rhombohedral Ag$_3$AuSe$_2$ (R32, #155), (10$\bar{1}$0) facet, 8.4 Å film | DFT-HSE06 | calculated E$_g$ (direct): 1.223 eV; vs measured: bulk Ag3AuSe2 (I4132): band gap = 0.9 eV (powder, diffuse reflectance)
In3Al2As4Sb (Imm2), (010) surface, 8.5 Å film | DFT-PBEsol | calculated E$_g$ (direct): 0.790 eV
monoclinic AuAsTe (Cm, #8), (010) facet, 6.0 Å film | mBEEF (remark: doubtful: the gap is so narrow that the bands may be crossed or inverted) | calculated E$_g$ (direct): 0.371 eV
monoclinic AgBi$_2$S$_3$F (P2$_1$/m, #11), (010) facet, 3.9 Å film | DFT-r2SCAN | calculated E$_g$ (direct): 2.093 eV
SbTeBr (P3m1) | LAK | calculated E$_g$ (direct): 1.075 eV
monoclinic ordered Sn$_{0.5}$Ge$_{0.25}$Si$_{0.25}$ (P2$_1$/m, #11) | HSE12s | calculated E$_g$ (direct): 0.554 eV
tetragonal ordered CdS$_{0.5}$Se$_{0.5}$ (I4$_1$/amd, #141) | HISS | calculated E$_g$ (direct): 1.922 eV
monoclinic AgAuCl$_4$ (silver tetrachloroaurate) (C2/c, #15), two-dimensional (2D) nanosheet, 1 layer | HSE06+D3 | calculated E$_g$ (direct): 2.415 eV
cubic Ra$_2$CaSeO$_6$ (Fm$\bar{3}$m, #225) | DFT-HSE06 | calculated E$_g$ (direct): 3.855 eV
monoclinic LaCN$_2$F (P2$_1$/m, #11), (110) facet, 6.3 Å film | r2SCAN+rVV10 (remark: doubtful: the cells may differ in a second way, such as a distortion that only some of them made, so their differences needn't come from the stated change) | calculated E$_g$ (direct): 3.875 eV
ScInZnSe3 (P21/m) | DFT-PBEsol | calculated E$_g$ (direct): 1.036 eV
trigonal Ti$_2$SnO$_6$ (P$\bar{3}$1m, #162), (10$\bar{1}$0) facet, 13.0 Å film | DFT-r2SCAN | calculated E$_g$ (direct): 2.379 eV
Sc2MoO6 (P42/mnm), (001) surface, 18.5 Å film | DFT-HSE06 | calculated E$_g$ (direct): 3.098 eV
PdBiTe (P213), (001) surface, 6.6 Å film | DFT-PBEsol | calculated E$_g$ (direct): 0.427 eV
trigonal Mg$_2$Al$_2$Se$_5$ (P$\bar{3}$m1, #164) | evGW0@PBEsol | calculated E$_g$ (direct): 2.745 eV
Hf2N2Se (P63/mmc), (11-20) surface, 3.6 Å film | MS-PBEl | calculated E$_g$ (direct): 1.451 eV